Calculated properties

orthorhombic Na2Ta2P3Cl3 (space group Amm2, orthorhombic) was studied in GGA-PBE, where its energy of formation equals -0.53 eV per atom.

trigonal ordered Mg0.25Zn0.75O (space group P3m1, trigonal) (-2.4% biaxial strain in the (0001) plane) was studied in PET-OMat-S+D3(BJ) (machine-learned potential), where its energy relative to the unstrained cell equals 9.460 meV/atom and its mean in-plane stress, positive in tension equals -5.287 GPa.

Within LDA, rhombohedral Pb3SiS8 (space group R-3m, rhombohedral) (-0.8% biaxial strain in the (0001) plane) is found to have a volume of 23.0 Å³ per atom.

monoclinic PtPdNi2Ge4 (space group Pm, monoclinic) (+1% biaxial strain in the (001) plane) was studied in WC (remark: doubtful: the average over energy may be far from the value at the Fermi level itself, and can even change the other way), where its density of states within about 0.2 eV of the Fermi level equals 0.297 states/eV per atom.

monoclinic Co2PdFe (space group P21/m, monoclinic) was studied in optB88-vdW (remark: doubtful: it includes the strain energy of another functional's geometry), where its energy of formation equals 0.09 eV per atom.

BaPbSn2O6 (space group Pmm2) was studied in GGA-PBEsol, where its energy of formation equals -1.93 eV per atom.

tetragonal BaSrZr2O6 (space group P4/mmm, tetragonal) (+4.5% shear strain between [100] and [001]) was studied in GGA-PBEsol, where its mean distance to the nearest neighbour equals 2.232 Å, its shortest distance from Sr to its first shell of neighbours equals 2.800 Å and its longest distance from Sr to its first shell of neighbours equals 3.001 Å.

Within MS2, hexagonal Be2InN2Cl (space group P-6m2, hexagonal) is found to have a volume of 11.1 Å³ per atom.

orthorhombic Pb2ZrTiO6 (PZT 50/50) (space group Pmm2, orthorhombic) (-0.5% biaxial strain in the (100) plane) was studied in GGA-PBEsol, where its longest distance from O to its first shell of neighbours equals 2.091 Å and its strain normal to the (100) plane equals 0.377 %.

Within GGA-PBEsol, tetragonal In3GaN2As2 (space group P-4m2, tetragonal) is found to have an energy of formation of 0.06 eV per atom.

Within GGA-PBEsol, monoclinic CdZn2O3 (space group Cm, monoclinic) (-1.5% uniaxial strain along [100]) is found to have a volume of 13.1 Å³ per atom.

Within vdW-DF2, cubic La2FeAlO6 (space group Fm-3m, cubic) is found to have a net moment of 0.50 μB per atom.

Within LDA, an isolated sheet of InScSTe2 (+2% biaxial strain in its plane) is found to have a lowest optical phonon at the zone centre (negative if imaginary) of 10.76 cm⁻¹.

Within LDA, monoclinic LiSbZr2O6 (space group C2/m, monoclinic) is found to have a computed band gap of 2.49 eV.

Within GGA-PBE, tetragonal Li2Be2CTe (space group P4mm, tetragonal) (at 10 GPa) is found to have a density of 4.149 g/cm³ and a change in volume of -12.80 %.

Within HSEsol, cubic TiGe (space group F-43m, cubic) is found to have a computed band gap of 0.67 eV.

trigonal ordered MoS1.5Se0.5 (space group P-3m1, trigonal) (+4.5% shear strain between [1-100] and [11-20]) was studied in PBE+D3(BJ), where its hole mass (harmonic mean over directions) equals 0.844 m_e, its energy relative to the unstrained cell equals 9.468 meV/atom and its shear stress equals 3.762 GPa.

trigonal MgAl2SiO6 (space group P-3m1, trigonal) (-3% biaxial strain in the (0001) plane) was studied in r²SCAN, where its hole mass (harmonic mean over directions) equals 1.207 m_e.

trigonal SrSnMoO6 (space group P312, trigonal) was studied in GGA-PBEsol, where its energy of formation equals -2.20 eV per atom.

Within r²SCAN, hexagonal Pt2Si (diplatinum silicide) (space group P63/mmc, hexagonal) (remark: doubtful: it includes the strain energy of another functional's geometry) is found to have an energy of formation of -0.43 eV per atom. As measured, Pt2Si (I4/mmm) has a formation enthalpy of -190 kJ/mol (298.15 K, calorimetry).

Within GGA-PBEsol, zinc blende gallium phosphide is found to have a computed band gap of 1.47 eV. Experimentally, it has a band gap of 2.26 eV (zinc blende, indirect).

tetragonal BaSrHf2O6 (space group P4/mmm, tetragonal) (+2% biaxial strain in the (100) plane) was studied in GGA-PBE, where its mean electron mass equals 0.57 electron masses.

monoclinic V3MnAs2 (space group Pm, monoclinic) was studied in GGA-PBE, where its lattice constant a equals 6.673 Å, its lattice constant b equals 3.293 Å, its lattice constant c equals 11.68 Å and its β of the conventional cell equals 90.00 °.

rock salt lanthanum bismuthide was studied in revPBE, where its volume equals 37.9 Å³ per atom.